Crystal & Symmetry & Case & Method & Remark & Result & measured \\
\hline
Ni₂GeAl & P4/mmm & - & DFT (LDA) & - & density of states within about 0.4 eV of the Fermi level 0.385 states/eV per atom & - \\
TaSSe & - & atomically thin sheet, bilayer, 0° twist, Se at the hollow site & DFT (LDA) & - & calculated band gap 0.00 eV & - \\
SbGaSe₂Te & - & atomically thin sheet, 2L, parallel orientation, Se eclipsing Se & PBE+D3(BJ) & - & binding energy of the two layers 0.445 J/m² & - \\
ordered CdS₀.₅Se₀.₅ & P6₃mc & - & DFT-r2SCAN & - & volume 27.1 Å³ per atom & - \\
InGaSe2 & - & sheet, two layers, parallel, Se over Ga & PBE+D3 & doubtful & ionization potential 5.36 eV & - \\
Mg₃P₂ & Pn-3m & - & DFT-PBEsol & - & density 2.091 g/cm³; mean distance to the nearest neighbour 2.591 Å; lattice constant a 5.983 Å; mean distance from P to its 6 nearest neighbours 2.591 Å & a = 5.92 Å (diffraction); Mg3P2 (Ia-3): density 2.055 g/cm³ \\
rock-salt TiN & Fm-3m & - & DFT-r2SCAN & - & energy of formation -1.96 eV per atom & formation enthalpy -336 kJ/mol (NaCl type, 298 K) \\
hexagonal delafossite CuScO₂ & - & - & DFT (LDA) & doubtful: it includes the strain energy of another functional's geometry & energy of formation -2.63 eV per atom & - \\